{"formula": "CaV4O8", "sg": "Cm", "xc": "r2SCAN+U", "largest local spin moment inside an integration sphere [Bohr magnetons]": 1.44}
{"formula": "AgPb(CO3)2", "sg": "C2/c", "xc": "r2SCAN meta-GGA", "largest local spin moment inside an integration sphere [Bohr magnetons]": 0.36}
{"formula": "V2WPt5", "sg": "Pbam", "xc": "r2SCAN meta-GGA", "largest local spin moment inside an integration sphere [Bohr magnetons]": 1.45, "altermagnetic stabilisation energy, min E_other − min EAM [meV per magnetic atom]": -42}
{"formula": "K3Mn2SnBr9", "sg": "P-3m1", "xc": "r2SCAN+U+rVV10", "largest local spin moment inside an integration sphere [Bohr magnetons]": 4.49}
{"formula": "Ce2Ir3Si5", "sg": "Ibam", "xc": "r2SCAN meta-GGA", "largest local spin moment inside an integration sphere [Bohr magnetons]": 0.65, "altermagnetic stabilisation energy, min E_other − min EAM [meV per magnetic atom]": -4.6}
{"formula": "CrRh4Zn3", "sg": "Pmmm", "xc": "r2SCAN meta-GGA", "largest local spin moment inside an integration sphere [Bohr magnetons]": 2.73}
{"formula": "Co2FeGeO6", "sg": "R3", "xc": "r2SCAN+U", "largest local spin moment inside an integration sphere [Bohr magnetons]": 3.92}
{"formula": "BaFe3Ge2", "sg": "P6_3/mmc", "xc": "r2SCAN meta-GGA", "largest local spin moment inside an integration sphere [Bohr magnetons]": 2.84, "mean spin-splitting energy over the uppermost 1 eV of the occupied bands [eV]": 0.011, "splitting between spin-up and spin-down bands averaged over the bottom 1 eV of empty states [eV]": 0.034, "largest transport spin polarization [%]": 0.0, "altermagnetic stabilisation energy, min E_other − min EAM [meV per magnetic atom]": 5.2}
{"formula": "Ba2MnPt4Sn3", "sg": "P-4m2", "xc": "r2SCAN meta-GGA", "largest local spin moment inside an integration sphere [Bohr magnetons]": 4.22}
{"formula": "Tl3W2Cl9", "sg": "P6_3/mmc", "xc": "r2SCAN+U+rVV10", "largest local spin moment inside an integration sphere [Bohr magnetons]": 1.75, "altermagnetic stabilisation energy, min E_other − min EAM [meV per magnetic atom]": -4.6}
{"formula": "AgMg5O6", "sg": "C2/m", "xc": "r2SCAN meta-GGA", "largest local spin moment inside an integration sphere [Bohr magnetons]": 0.43}
{"formula": "GdB6", "sg": "Pm-3m", "xc": "r2SCAN meta-GGA", "largest local spin moment inside an integration sphere [Bohr magnetons]": 6.97, "expt.": "ordered moment 6.9 μB (for Gd, neutron diffraction)"}
{"formula": "YPuO5", "sg": "C2/c", "xc": "r2SCAN+U", "largest local spin moment inside an integration sphere [Bohr magnetons]": 1.10, "altermagnetic stabilisation energy, min E_other − min EAM [meV per magnetic atom]": -2.0}
{"formula": "Ni3Ir13", "sg": "Amm2", "xc": "r2SCAN meta-GGA", "largest local spin moment inside an integration sphere [Bohr magnetons]": 0.83}
{"formula": "UGeSe", "sg": "I4/mmm", "xc": "r2SCAN meta-GGA", "largest local spin moment inside an integration sphere [Bohr magnetons]": 2.20, "expt.": "ordered moment 0.3 μB (UGeTe type, for U)"}
{"formula": "YFe3Si2", "sg": "P6/mmm", "xc": "r2SCAN meta-GGA", "largest local spin moment inside an integration sphere [Bohr magnetons]": 2.29}